First-principles data

Co₅Ni₃Ag₂ in No. 38, on the lattice of Co5Ni3Cu2 by DFT-r2SCAN => DOS within ~0.2 eV of EF 0.894 states/eV per atom, DOS spin polarization near EF -71.37 %, maximum local spin moment 1.858 μB
Nb₃Ru₄In in No. 166, -1.5% biaxial strain in the (0001) plane by DFT-PBEsol => DOS within ~0.2 eV of EF 0.988 states/eV per atom, energy difference ΔE with respect to the unstrained lattice 8.132 meV/atom, average in-plane normal stress (+ tensile, − compressive) -5.722 GPa
Au₆ZnGa in No. 65, +2.25% shear strain between [010] and [100] by DFT-r2SCAN => DOS within ~0.2 eV of EF 0.274 states/eV per atom, energy difference ΔE with respect to the unstrained lattice 0.901 meV/atom, shear stress τ 0.751 GPa
CoAg3 in Pm-3m by DFT-r2SCAN => DOS within ~0.2 eV of EF 0.308 states/eV per atom, maximum local spin moment 2.027 μB
La2Ir3AlSi4 in P-4m2, at 1.5 GPa by DFT-r2SCAN => DOS within ~0.2 eV of EF 0.590 states/eV per atom
Ti₄InN₂S in No. 187 by HSEsol => DOS within ~0.2 eV of EF 0.375 states/eV per atom, arithmetic mean of the Voigt and Reuss shear moduli 119.9 GPa, E_VRH 293.9 GPa, elastic tensor component C11 319.8 GPa, elastic tensor component C12 75.35 GPa, elastic tensor component C13 121.3 GPa
ordered TaMn₂Ge₀.₅Si₀.₅ in No. 123 by DFT-r2SCAN (remark: doubtful: it relaxed to a cell whose proportions differ from the given one's by over 8%) => DOS within ~0.2 eV of EF 0.593 states/eV per atom, DOS spin polarization near EF 3.66 %, arithmetic mean of the Voigt and Reuss shear moduli 68.21 GPa, E_VRH 144.4 GPa, elastic tensor component C11 123.1 GPa, elastic tensor component C12 -13.39 GPa
Y₂CoNi₃Si₄ in No. 115, +0.5% biaxial strain in the (100) plane by DFT-r2SCAN => DOS within ~0.2 eV of EF 0.394 states/eV per atom, DOS spin polarization near EF 13.40 %, maximum local spin moment 0.842 μB
ZrNi2Si2 in I4/mmm by DFT-PBEsol => DOS within ~0.2 eV of EF 0.592 states/eV per atom
rock-salt yttrium monoantimonide, on the lattice of USb by optB86b-vdW => DOS within ~0.2 eV of EF 0.144 states/eV per atom
VCu in No. 221, on the lattice of VRu by rev-vdW-DF2 => DOS within ~0.2 eV of EF 1.123 states/eV per atom, average vF 2.095 10⁵ m/s, elastic tensor component C11 136.9 GPa, elastic tensor component C12 142.6 GPa, elastic tensor component C44 73.09 GPa
MoCr₄Al in No. 216 by DFT-PBEsol => DOS within ~0.2 eV of EF 0.623 states/eV per atom, arithmetic mean of the Voigt and Reuss shear moduli 105.8 GPa, E_VRH 276.9 GPa, elastic tensor component C11 369.3 GPa, elastic tensor component C12 178.1 GPa, elastic tensor component C44 113.1 GPa
Zr₄Ti₂NbBi in No. 38 by r2SCAN+SOC => DOS within ~0.2 eV of EF 1.043 states/eV per atom
ordered HfRuSi₀.₅Ge₁.₅ in No. 38, on the lattice of Hf2Ni2SiGe3 by DFT-HSE06 => DOS within ~0.2 eV of EF 0.403 states/eV per atom
Hf₄FeZn in No. 123 by DFT-PBEsol => DOS within ~0.2 eV of EF 0.614 states/eV per atom
Co2Ag2Ir3 in Cm, -1.6% biaxial strain in the (001) plane by HISS => DOS within ~0.2 eV of EF 0.241 states/eV per atom, DOS spin polarization near EF 18.74 %, maximum local spin moment 2.304 μB
cubic perovskite SrNbO₃ by DFT-r2SCAN => DOS within ~0.2 eV of EF 0.243 states/eV per atom
Mn₄FePtNi₄ in No. 99, -0.8% biaxial strain in the (001) plane by DFT-r2SCAN => DOS within ~0.2 eV of EF 0.537 states/eV per atom, DOS spin polarization near EF -51.64 %, maximum local spin moment 3.756 μB
ordered ZnGa₁.₅Al₀.₅In in No. 71 by vdW-DF => DOS within ~0.2 eV of EF 0.394 states/eV per atom
Mo2PtS6 in C2/m, at 6 GPa by rVV10 => DOS within ~0.2 eV of EF 0.319 states/eV per atom
NbSeTe, free-standing 2D crystal, on the lattice of MoSeTe by DFT-r2SCAN => DOS within ~0.2 eV of EF 1.086 states/eV per atom
Pt3Ni4 in R3 by DFT-r2SCAN => DOS within ~0.2 eV of EF 1.080 states/eV per atom, DOS spin polarization near EF -72.37 %, maximum local spin moment 0.907 μB
NiPd₅Si₃ in No. 119, -1.5% uniaxial strain along [100] by DFT-r2SCAN => DOS within ~0.2 eV of EF 0.503 states/eV per atom, energy difference ΔE with respect to the unstrained lattice 1.336 meV/atom, uniaxial stress (+ tensile, − compressive) -0.375 GPa
RuCu₃Al₄ in No. 65 by DFT (LDA) => DOS within ~0.2 eV of EF 0.336 states/eV per atom
Rh3IrAl4 in P4/mmm, at 2.5 GPa by TM => DOS within ~0.2 eV of EF 0.266 states/eV per atom
V2Cr3Fe in R-3m by optPBE-vdW => DOS within ~0.2 eV of EF 1.601 states/eV per atom
uranium digermanide in No. 65 by DFT-r2SCAN => DOS within ~0.2 eV of EF 0.843 states/eV per atom, DOS spin polarization near EF 34.19 %, maximum local spin moment 2.018 μB [experiment: ordered moment = 1.48 μB (orthorhombic, for U)]
Pt3Ni5 in I-4m2, on the lattice of Pt3Pd5 by DFT-PBEsol => DOS within ~0.2 eV of EF 1.757 states/eV per atom, DOS spin polarization near EF -79.26 %, maximum local spin moment 0.845 μB
W₅TaNi₂ in No. 115 by DFT-PBEsol => DOS within ~0.2 eV of EF 1.146 states/eV per atom
Pt7Ge in Fm-3m by OFR2 => DOS within ~0.2 eV of EF 1.081 states/eV per atom
Hf₅WZn₂ in No. 139 by HISS => DOS within ~0.2 eV of EF 0.533 states/eV per atom
HfPd₆Sn in No. 123 by DFT-PBEsol => DOS within ~0.2 eV of EF 0.182 states/eV per atom